{"formula": "La2Mn2O3Te2", "sg": "I4/mmm", "case": "-1.6% biaxial strain in the (100) plane", "xc": "HSE06", "computed lowest direct band-gap energy E_dir [eV]": 2.302, "energy difference ΔE with respect to the unstrained lattice [meV per atom]": 4.221, "average in-plane normal stress (+ tensile, − compressive) [GPa]": -2.141}
{"formula": "ZrCuSn", "sg": "P-6m2", "case": "on the lattice of ZrCuGa", "xc": "rev-vdW-DF2", "N(E) within ~0.4 eV of EF [states/eV per atom]": 0.427}
{"formula": "HfMoSi", "sg": "Fmmm", "xc": "vdW-DF3-opt2", "N(E) within ~0.2 eV of EF [states/eV per atom]": 0.738}
{"formula": "W3S8O", "sg": "Cmmm", "case": "at 4 GPa", "xc": "AM05", "N(E) within ~0.4 eV of EF [states/eV per atom]": 0.538}
{"formula": "Pt2Rh3Au4", "sg": "Fmm2", "xc": "PET-OMat-S (machine-learned potential)", "average volume per atom [A^3/atom]": 16.1}
{"formula": "MgTe", "sg": "R3m", "case": "-1% biaxial strain in the (0001) plane", "xc": "r2SCAN", "cell parameter a [Å]": 4.530, "lattice constant c [Å]": 33.83, "ρ_calc [g/cm^3]": 3.776, "nearest-neighbor distance averaged over all atoms [Å]": 2.786, "minimum first-shell distance around Te [Å]": 2.784, "maximum distance from Te to its first-shell neighbors [Å]": 2.800, "lab value": "unstrained MgTe (wurtzite, P63mc): density 3.85 g/cm³"}
{"formula": "Al5P4As", "sg": "I-4m2", "case": "-3.6% uniaxial strain along [100]", "xc": "HSE06", "computed E_gap [eV]": 1.83}
{"formula": "Ta2Co", "sg": "I4/mcm", "xc": "PBEsol", "average volume per atom [A^3/atom]": 15.1, "lab value": "volume 15.49 Å³/atom (diffraction)"}